Computed values

Within AM05, In$_{2}$Ga$_{5}$Sb$_{7}$ (P1) (remark: doubtful: the k-points may have missed a band edge, or a crossing of bands) is found to have a theoretical E$_{LUMO}$ − E$_{HOMO}$ of 0.043 eV.
Hf6N5 (C2/m) was studied in AM05 (remark: doubtful: it includes the strain energy of another functional's geometry), where its formation energy equals -1.88 eV per atom.
Within LDA, Al3Ga2N3As2 (C2) (remark: doubtful: it includes the strain energy of another functional's geometry) is found to have a formation energy of -0.73 eV per atom.
the (100) ZnP$_{2}$ surface (Pna2$_{1}$) (18.4-Å-thick slab) was studied in HISS, where its CBM depth below vacuum equals 3.20 eV.
ScInGaCrO$_{6}$ (R3) was studied in PET-OMat-S (machine-learned potential), where its elastic modulus C$_{44}$ equals 80.04 GPa, its maximum phonon frequency at Γ (simulation cell) equals 626.2 1/cm, its mixing energy relative to ScIn$_{2}$CrO$_{6}$ and ScGa$_{2}$CrO$_{6}$ in the R3 structure equals 3.527 meV per atom, its Poisson's ratio ν$_{H}$ in the Hill approximation equals 0.305, its isotropic aggregate V$_{P}$ equals 7.130 km s⁻¹ and its aggregate shear-wave velocity V$_{S}$ equals 3.775 km s⁻¹.
the (001) V surface (Pm$\bar{3}$n) (4.1-Å-thick slab) was studied in PBEsol, where its work function φ equals 4.41 eV. Measurements on V (bcc, Im-3m) find a work function of 4.3 eV (photoelectric emission).
Within HSE06, Mn$_{2}$Fe$_{3}$Pd (C2/m) is found to have a near-Fermi-level density of states (DOS, window half-width ≈ 0.2 eV) of 0.491 states/eV per atom, a spin polarization around the Fermi energy of -57.44 % and a highest spin moment of any atom of 3.658 μ_B.
Ti substituting for Ta in D022 TaPd3 (I4/mmm) (1 in 9) was studied in vdW-DF3-opt2, where its near-Fermi-level density of states (DOS, window half-width ≈ 0.4 eV) equals 0.412 states/eV per atom.
CaNi2Ga (P63/mmc) was studied in optB86b-vdW, where its near-Fermi-level density of states (DOS, window half-width ≈ 0.4 eV) equals 0.615 states/eV per atom.
Within PBEsol, a sheet of CuF$_{3}$ (remark: doubtful) is found to have a work function φ of 8.88 eV.
$\mathrm{S_{i}}$ (q = 0) in CoNi$_{5}$S$_{8}$ (I$\bar{4}$m2) (28-atom host supercell, chemical potentials taken from the elemental phases) was studied in PBEsol, where its defect formation enthalpy ΔH$_{f}$ equals 2.69 eV.
the (001) IrBiTe surface (P2$_{1}$3) (16.3-Å-thick slab) was studied in PBEsol, where its specific surface energy equals 1.00 J m⁻².
Within r²SCAN, $\mathrm{V_{Na}}$ (q = 0) in RbNaMg$_{2}$Bi$_{2}$ (P4mm) (24-atom host supercell, chemical potentials taken from the elemental phases) is found to have a defect formation enthalpy ΔH$_{f}$ of 1.36 eV.
Within r²SCAN, Y$_{5}$Ge$_{4}$ (C2/m) is found to have an average volume per atom of 23.8 Å³/atom. Experimentally, Y5Ge4 (Pnma) has a volume of 24.04 Å³/atom (298 K, diffraction).
Within HSE06, Na$_{2}$Li$_{3}$SbO$_{5}$ (Cm) is found to have an average distance between Li and its 4 nearest neighbours of 2.101 Å and an average distance between Na and its 4 nearest neighbours of 2.197 Å.
Within PBEsol, YFeO$_{3}$ orthoferrite is found to have a formation energy of -2.48 eV per atom.
TaSn2S2Se4 (C2/m) was studied in LDA, where its near-Fermi-level density of states (DOS, window half-width ≈ 0.2 eV) equals 0.224 states/eV per atom.
the (0001) HfTa$_{2}$Nb$_{2}$ surface (R$\bar{3}$m) (9.5-Å-thick slab) was studied in HSE06, where its near-Fermi-level density of states (DOS, window half-width ≈ 0.2 eV) equals 0.998 states/eV per atom.
the (100) SrLaSi$_{4}$ surface (I$\bar{4}$m2) (6.6-Å-thick slab) was studied in r²SCAN, where its specific surface energy equals 1.01 J m⁻².
Within HSE06, V$_{9}$Mo (C2/m) is found to have a formation energy of -0.04 eV per atom.
Ta substituting for Ge in chalcopyrite CdGeP2 (I-42d) (1 in 8) was studied in HSE06, where its theoretical width of the largest electronic gap close to E$_{F}$ equals 0.686 eV, its theoretical E$_{LUMO}$ − E$_{HOMO}$ equals 0.686 eV, its M$_{tot}$ per cell equals 1 μ_B and its highest spin moment of any atom equals 0.486 μ_B. Experimentally, undoped CdGeP2 (I-42d) has a band gap of 1.8 eV.
$\mathrm{Sb_{Ge}}$ in Zr$_{2}$TiGeO$_{8}$ (I$\bar{4}$) (substitution level 1/4) was studied in SCAN+rVV10, where its M$_{tot}$ per cell equals 1 μ_B and its highest spin moment of any atom equals 0.260 μ_B.
Within PET-MAD-S 1.6 (machine-learned potential), RhCu$_{3}$Al$_{6}$ (P3m1) is found to have a bulk modulus of 118 GPa.
$\mathrm{V_{Ni}}$ (q = 0) (site 2 of 3) in Ni$_{5}$Si (Pmmn) (supercell of 24 atoms, under nickel-rich conditions) was studied in PBEsol, where its defect formation enthalpy ΔH$_{f}$ equals 1.43 eV.
The (100) surface of ZrNbGa (P4/nmm) (3.8 Å film) was studied in PBEsol, where its near-Fermi-level density of states (DOS, window half-width ≈ 0.2 eV) equals 1.289 states/eV per atom.
Ge substituting for As (site 3 of 4) in InGa3As4 (Pm) (1 in 16) was studied in SevenNet-0 (machine-learned potential), where its ΔE$_{sub}$ equals 0.71 eV.
Within LDA, $\mathrm{P_{N}}$ (site 1 of 4) in ordered Sc$_{0.875}$Al$_{0.125}$N (Pmmm) (substitution level 1/16) (remark: doubtful: it includes the strain energy of another functional's geometry) is found to have a ΔE$_{sub}$ of 4.10 eV.
$\mathrm{Ni_{Zn}}$ (3-fold site) in Sr$_{2}$PdZn$_{5}$ (P2$_{1}$/m) (substitution level 1/20) was studied in r²SCAN, where its ΔE$_{sub}$ equals 0.68 eV.
Within PBEsol, the (100) Ba$_{2}$CdBi$_{2}$ surface (Cmc2$_{1}$) (7.5-Å-thick slab) is found to have a specific surface energy of 0.66 J m⁻².
The (100) surface of GaAl4P2As3 (I-4m2) (7.9 Å film) was studied in HISS, where its theoretical minimum direct band gap equals 2.670 eV.
Within HSE06, the (100) CaMgPt$_{2}$Al surface (I$\bar{4}$m2) (8.2-Å-thick slab) (remark: doubtful: it includes the strain energy of another functional's geometry) is found to have a specific surface energy of 1.09 J m⁻².
Within PBEsol, the (010) La$_{6}$Te$_{3}$SeS$_{2}$ surface (C2/m) (12.9-Å-thick slab) is found to have a specific surface energy of 0.98 J m⁻².